orthorhombic SiC (Pnnm, No. 58) was studied in HSE06, where its calculated least direct gap equals 3.75 eV, its density equals 3.20 g/cm³ and its energy above competing phases equals 41 meV/atom. In the lab, SiC (cubic, F-43m) shows a smallest direct gap of 6.0 eV (300 K). In the lab, SiC (α, P63mc) shows a density of 3.2 g/cm³ (ceramic, sintered).
Within r²SCAN+rVV10, monoclinic ordered CoSb1.5As0.5 (P21, No. 4) is found to have a volume of 18.6 Å³/atom.
Within RPBE, the (301) surface of Pt8Al (I4/mmm) is found to have an adsorption energy of H by RPBE of -0.35 eV, an adsorption energy of OH by RPBE of 0.12 eV and an adsorption energy of H less that of OH by RPBE of -0.47 eV.
Within r²SCAN+rVV10, trigonal ordered NaMo3Se1.5S1.5 (P31m, No. 157) is found to have a bulk modulus of 50 GPa.
Within r²SCAN, cubic Ca4Rh7As6(211) surface (Im-3m, No. 229) is found to have a surface energy of 1.23 J/m2.
Within r²SCAN, monoclinic Cu3GaAl8O15 (Cm, No. 8) is found to have a density of 4.53 g/cm³ and a cohesive energy of 5.87 eV/atom.
orthorhombic Pd3As2P4(100) surface (Pbca, No. 61) was studied in r²SCAN (remark: on (100), with the saddle 0.23 eV below the gas), where its barrier to splitting gaseous H2S in r2SCAN equals 0.00 eV.
Within r²SCAN, against HSE06's band edges, Al on Si's site in SiSe2 (Pna21) is found to have a dopant acceptor level above the valence-band top of 0.65 eV and a defect's deepest level, from the nearer band edge of 0.65 eV.
triclinic Mn3Fe9Co (P1, No. 1) was studied in r²SCAN, where its density equals 7.70 g/cm³, its energy above competing phases equals 103 meV/atom, its cohesive energy equals 4.29 eV/atom and its states at Fermi level equals 0.64 per eV per atom.
Within r²SCAN+rVV10, trigonal Hf19C16As4(0001) surface (P-3m1, No. 164) is found to have a surface energy of 0.31 J/m2.
Within r²SCAN, orthorhombic BaSi4O9 (Ama2, No. 40) is found to have a volume of 14.8 Å³/atom.
Within r²SCAN, orthorhombic BaSrSn(001) surface (Pnma, No. 62) is found to have an adsorption energy of whole NH3 in r2SCAN of -0.71 eV.
monoclinic ordered Cs0.5K0.5Ca3SiAs (P2/m, No. 10) was studied in r²SCAN, where its density equals 2.52 g/cm³, its energy above competing phases equals 62 meV/atom and its cohesive energy equals 3.18 eV/atom.
The (331) surface of Rh2InAl (Fm-3m) was studied in r²SCAN+rVV10, where its work function equals 4.64 eV.
tetragonal Ta4NbRe2Se2 (I4/mmm, No. 139) was studied in rev-vdW-DF2, where its density equals 13.81 g/cm³, its energy above competing phases equals 180 meV/atom and its states at Fermi level equals 0.79 per eV per atom.
Within r²SCAN, rhombohedral Ba9W7O27 (R-3m, No. 166) is found to have a largest atomic moment of 0.65 μB, a magnetisation of 0.00 T, a size of the spin polarisation at Fermi level of 0.00 % and a lead of parallel spins over the best other order of -119 meV per magnetic atom.
monoclinic Li4Ba3Si2N6 (C2/m, No. 12) was studied in HSE06, where its calculated least direct gap equals 2.70 eV.
Within r²SCAN, cubic Ba7YF17(111) surface (F-43m, No. 216) is found to have a surface energy of 0.39 J/m2.
D019 Mn3Sn was studied in r²SCAN, where its shear modulus equals 49 GPa and its Young's modulus equals 120 GPa.
hexagonal Zr2MnAl3 (P63/mmc, No. 194) was studied in r²SCAN, where its volume equals 17.5 Å³/atom.
Within r²SCAN+D3, trigonal Rh2Pt3Bi2Sb4(0001) surface (P-3m1, No. 164) is found to have a work function of 4.24 eV.
tetragonal MgZr4N5(001) surface (I4/m, No. 87) was studied in r²SCAN, where its surface energy equals 1.57 J/m2.
Within the study of adsorption in HSE06+D4 (starting from r²SCAN's structures), the (001) surface of Sm2Ti2O7 (P21) is found to have an adsorption energy of OH by HSE06+D4 of 1.89 eV.
Within r²SCAN, monoclinic SrLaMgHfO5F(001) surface (P21, No. 4) (remark: may be polar) is found to have a surface energy of 1.66 J/m2.
tetragonal PtCu2Zn (P4/mmm, No. 123) was studied in r²SCAN, where its shear modulus equals 72 GPa and its Young's modulus equals 190 GPa.
Within r²SCAN+rVV10, β-MgCl2 (P-3m1, No. 164) is found to have an energy of formation of -2.23 eV/atom. In experiments on MgCl2 (R-3m), the formation enthalpy is -641.7 kJ/mol (298 K, reviewed thermochemical data).
TbBiTe (P4/nmm) was studied in r²SCAN+rVV10, where its density equals 9.26 g/cm³, its energy above competing phases equals -27 meV/atom and its states at Fermi level equals 0.14 per eV per atom.
orthorhombic Pd6SiAs (Pmc21, No. 26) was studied in r²SCAN, where its bulk modulus equals 161 GPa.
Within r²SCAN, monoclinic K4Ba10CuNb15O50 (P2/m, No. 10) is found to have a density of 5.26 g/cm³, an energy above competing phases of 27 meV/atom and a cohesive energy of 6.33 eV/atom.
hexagonal Zr12TlPbC6Te4 (P-6, No. 174) was studied in r²SCAN, where its density equals 7.87 g/cm³, its cohesive energy equals 6.26 eV/atom and its states at Fermi level equals 0.312 per eV per atom.
Within HSE06, Mg6GeO8 (Fm-3m) is found to have a volume of 9.8 Å³/atom.
Within r²SCAN+U, LiMgCr3VO8 (R3m) is found to have a net moment of 0.00 μB/atom.